DFT results

the Bethe-Salpeter equation (on r²SCAN's bands, from HSE06's gap) gives RbBeSbF$_6$ [P2$_1$] (gap: HSE06) an excitation energy of the lowest bright exciton (using the HSE06 band gap) of 4.77 eV.
r2SCAN predicts that Ba4AgCu2InO8 [I4/mmm] has an E$_f$ of -1.92 eV/atom.
DD-r²SCANH with spin-orbit coupling predicts that NaSbO$_2$ [C2/c] has a DD-r²SCANH E$_g$(min. direct) − E$_g$(fundamental) of 0.06 eV.
As measured, KCu3S2 (C2/m) has a volume of 18.23 Å³/atom (diffraction). r²SCAN+rVV10 gives KCu$_3$S$_2$ [C2/m] an average volume per atom of 17.4 Å³/atom.
HSE06 predicts that Nd$_2$Ta$_2$O$_7$Cl$_2$ [C2/m] (remark: 4f levels left out) has a computed band-gap energy of 4.67 eV.
r2SCAN gives Mg7Au [Im-3m] a theoretical density of 3.73 g/cm³, a formation energy with respect to competing phases of 101 meV atom⁻¹, a cohesive energy per atom of 2.04 eV/atom and a density of states at the Fermi energy of 0.30 per eV per atom.
r²SCAN+D4 gives H$_3$SCl [R3m] a computed smallest direct gap of 5.40 eV.
r²SCAN+rVV10 gives Pd$_2$CuZn [I4/mmm] a theoretical density of 10.65 g/cm³, a cohesive energy per atom of 4.10 eV/atom and a density of states at the Fermi energy of 0.191 per eV per atom.